{"formula": "rhombohedral SnPbGe2", "sg": "R3m", "xc": "DFT-PBEsol", "atomic volume [A^3/atom]": 30.1}
{"formula": "δ2-molybdenum mononitride", "case": "+0.5% isotropic strain within the (0001) plane", "xc": "DFT-PBE", "atomic volume [A^3/atom]": 10.1, "observed": "unstrained MoN (P63mc): volume 10.01 Å³/atom (diffraction)"}
{"formula": "trigonal YAl4GaN6", "sg": "P3m1", "xc": "DFT-PBEsol", "atomic volume [A^3/atom]": 11.7}
{"formula": "SnGeSiN4", "sg": "Pm", "case": "+1% uniaxial strain along [100]", "xc": "PET-OMat-S+D3(BJ) (machine-learned potential)", "atomic volume [A^3/atom]": 12.8}
{"formula": "orthorhombic CdGeO2", "sg": "Pnma", "xc": "DFT (LDA)", "atomic volume [A^3/atom]": 14.3}
{"formula": "TaMoC2", "sg": "P-6m2", "xc": "LAK", "atomic volume [A^3/atom]": 12.8}
{"formula": "monoclinic ordered PdSe1.5S0.5", "sg": "P2_1", "case": "+2% isotropic strain within the (001) plane", "xc": "rev-vdW-DF2", "atomic volume [A^3/atom]": 20.6}
{"formula": "cubic Sr2TiSnO6", "sg": "Fm-3m", "case": "at 4.5 GPa", "xc": "MACE-MPA-0 (machine-learned potential)", "atomic volume [A^3/atom]": 12.6}